First-principles data

Q: What does DFT (PBEsol) give for BeHg₃CdSe₅ [Imm2]?
A: The volume is 26.1 Å³ per atom.

Task: estimate the r2SCAN meta-GGA result for Al₃Cu₈CoTi₄ [P4/mmm] (P = 8 GPa).
Answer: lattice constant a 2.838 Å, lattice constant c 25.25 Å, density 6.856 g/cm³ and mean distance to the nearest neighbour 2.509 Å

Q: What does r²SCAN+D3(BJ) give for C₅H₁₀N₂O₇P₂ [P1̄] (P = 6 GPa)?
A: The volume is 7.6 Å³ per atom.
As measured, C5H10N2O7P2 (P-1) at ambient pressure has a volume of 9.14 Å³/atom (298 K, diffraction).

Task: estimate the r²SCAN+rVV10 result for Zn₃Ni₄Mg [P4/mmm] (remark: doubtful: it includes the strain energy of another functional's geometry).
Answer: energy of formation -0.23 eV per atom

Q: What does r2SCAN meta-GGA give for Ga₄CO₄ [Cmc2₁] (lattice fixed to that of Al₄CO₄)?
A: The mean electron mass is 0.32 electron masses.

Q: What does GAM give for Zn₄Sc₃Si₄ [Immm]?
A: The density of states within about 0.4 eV of the Fermi level is 0.486 states/eV per atom.

Task: estimate the vdW-DF2 result for wolframite-type WNiO₄ (+2% (010) biaxial strain).
Answer: onset of strong absorption (10 per μm) 2.415 eV, reflectance at 589 nm 26.05 %, refractive index at 589 nm 3.066, extinction coefficient at 589 nm 0.232, refractive index at 193 nm 1.724 and extinction coefficient at 193 nm 1.054

Task: estimate the PET-OMat-S (machine-learned potential) result for Al₂NiCo₂Ru [P3m1] (remark: without LO-TO splitting).
Answer: top optical phonon 383 cm⁻¹

Task: estimate the EAM (force field) result for CuNi₃Co₃ [Cm].
Answer: lowest optical phonon at the zone centre (negative if imaginary) 121.6 cm⁻¹

Q: What does DFT (PBEsol) give for Ir7Co [Fm-3m]?
A: The volume is 13.6 Å³ per atom.

Q: What does r2SCAN meta-GGA give for Ni₂Rh₅ [I4/mmm] (P = 2 GPa)?
A: The net moment is 0.35 μB per atom.

Q: What does mBEEF give for BeMgSi₂As₄ [I4̄]?
A: The mean electron mass is 0.38 electron masses.

Q: What does DFT-LDA give for NiCo₂GeSi₂ [P4/mmm]?
A: The net moment is 0.08 μB per atom.

Task: estimate the r2SCAN meta-GGA result for Sn₆SSe₃Te₂ [P3m1] (lattice fixed to that of Ge₆SSe₃Te₂).
Answer: mean distance to the nearest neighbour 2.883 Å and mean distance from the Sn site to its first shell of neighbours 2.894 Å

Task: estimate the r2SCAN meta-GGA result for VTi₃SiC₂ [Cmcm].
Answer: density 4.804 g/cm³, mean distance to the nearest neighbour 2.130 Å, lattice constant a 3.155 Å, lattice constant b 10.25 Å, lattice constant c 10.55 Å and mean distance from the V site to its 2 nearest neighbours 2.031 Å

Q: What does DFT-LDA give for P2TeS8 [C2/m] (remark: doubtful: it includes the strain energy of another functional's geometry)?
A: The energy of formation is -0.10 eV per atom.

Task: estimate the r2SCAN meta-GGA result for CrTi₃HfC₅ [R3m] (-2.25% (0001) biaxial strain).
Answer: strain normal to the (0001) plane 1.442 %

Task: estimate the MS0 result for AlCo₂Mo [Fm3̄m] (moments alternating up-down-up-down).
Answer: net moment 0.00 μB per atom

Q: What does HSE03 give for Ir₂MnHf [Fm3̄m]?
A: The net moment is 1.26 μB per atom.

Q: What does WC give for half-Heusler PtTiGe [F4̄3m]?
A: The volume is 17.4 Å³ per atom.

Q: What does PBEsol+D3 give for C₁₄H₁₀N₂ [P2₁/c] (P = 1 GPa)?
A: The volume is 8.1 Å³ per atom.
Measurements on C14H10N2 (P21/c) at ambient pressure find a volume of 9.51 Å³/atom (296 K, diffraction).

Task: estimate the DFT (PBEsol) result for ZnCuRhY₃Cd₃ [P6̄2c].
Answer: density of states within about 0.4 eV of the Fermi level 0.641 states/eV per atom

Q: What does optB86b-vdW give for C₈H₆N₂O₂S₄ [P1̄] (P = 1.5 GPa)?
A: The hole mass (harmonic mean over directions) is 0.671 m_e.

Q: What does HSE06 hybrid DFT give for PbFCl-type CaFCl (+2.4% biaxial strain in (001), no Poisson relaxation)?
A: The lowest optical phonon at the zone centre (negative if imaginary) is 105.8 cm⁻¹.